First-principles data

| Compound | Space group | Case | Functional | Result | experimental value |
|---|---|---|---|---|---|
| Ba3MgNb2O9 | P-3m1 | -2.4% uniaxial strain along [0001] | r²SCAN+rVV10 | electron band mass 0.76 m₀ | - |
| lithium copper titanium sulfide LiCuTi4S8 | F-43m | +2% uniaxial strain along [111] | PET-OMAD-S (machine-learned potential) | E_strained − E_unstrained 1.817 meV atom⁻¹; σ_uniaxial (tensile > 0) 1.689 GPa | - |
| silver indium aluminum selenide Ag2InAlSe4 | Aem2 | - | MACE-MPA-0 (machine-learned potential) | speed of sound (shear waves, polycrystal) 1.518 km s⁻¹; Debye temperature (elastic) 169.1 K | - |
| FeRuCo2Ni2 intermetallic | Pm | -1% uniaxial strain along [010] | PBE | density of states within about 0.2 eV of the Fermi energy 1.325 states/eV per atom; spin polarisation in the vicinity of the Fermi level -27.58 %; maximum site-projected spin moment 2.372 μB; E_strained − E_unstrained 1.064 meV atom⁻¹; σ_uniaxial (tensile > 0) -2.927 GPa | - |
| antimony(III) telluride | R-3m | - | optB88-vdW | formation enthalpy -0.13 eV atom⁻¹ | formation enthalpy -58.9 kJ/mol (at 298 K, by electromotive force measurements) |
| Co3Ag intermetallic | Imm2 | - | PBEsol | formation enthalpy 0.31 eV atom⁻¹ | - |
| GaInN8Sc2Y4 | Cm | -1.2% biaxial strain in the (001) plane | PBEsol | mean atomic volume 12.6 Å³ per atom | - |
| cubic perovskite CaSnO3 | Pm-3m | - | GW (G₀W₀@PBE) | calculated bandgap energy 3.46 eV | CaSnO3 (orthorhombic perovskite, Pnma): band gap 4.4 eV |